Computed values

At the HSE06+D3 level, hexagonal SiN (space group P6₃/mmc) shows a V/N of 11.2 Å³/atom.
According to r2SCAN, orthorhombic Ag₂PdPtS₄ (space group Cmmm) has a V/N of 20.4 Å³/atom.
At the r2SCAN+rVV10 level, SC16 GaAs shows a V/N of 20.8 Å³/atom. Experiment gives GaAs (F-43m) a volume of 22.59 Å³/atom (diffraction).
According to PBEsol, monoclinic LiZr₃TaN₆ (space group C2) has a V/N of 12.2 Å³/atom.
According to r2SCAN, Ag8SF6 (space group R-3) has a V/N of 15.9 Å³/atom.
According to HSE06, orthorhombic In₂Si₂O₅ (space group Pbcn) has a V/N of 17.6 Å³/atom.
According to r2SCAN, triclinic Tl₃ReO₆ (space group P-1) has a V/N of 19.2 Å³/atom.
According to r2SCAN+rVV10, trigonal KNa₂CoV₂O₈ (space group P-3m1) has a V/N of 12.2 Å³/atom.
According to r2SCAN, triclinic Mg₆ZnBe₅Si₆O₂₄ (space group P1) has a V/N of 10.7 Å³/atom.
At the r2SCAN level, tetragonal Hf₂TiGeO₈ (space group I-4) shows a V/N of 10.5 Å³/atom.
At the HSE06 level, trigonal SrMn₂Bi₂ (space group P-3m1) shows a V/N of 30.8 Å³/atom.
At the r2SCAN+rVV10 level, monoclinic Si₂OS₃ (space group P2/c) shows a V/N of 22.5 Å³/atom.
According to r2SCAN, orthorhombic MgMnV(BO₃)₂ (space group Pnn2) has a V/N of 9.8 Å³/atom.
At the r2SCANh level, orthorhombic LiGa₂PS₂ (space group Cmc2₁) shows a V/N of 20.1 Å³/atom.
At the r2SCAN level, orthorhombic W₅O₁₂F₂ (space group Cmmm) shows a V/N of 13.9 Å³/atom.
According to r2SCAN, orthorhombic RhIr₄ (space group Immm) has a V/N of 14.1 Å³/atom.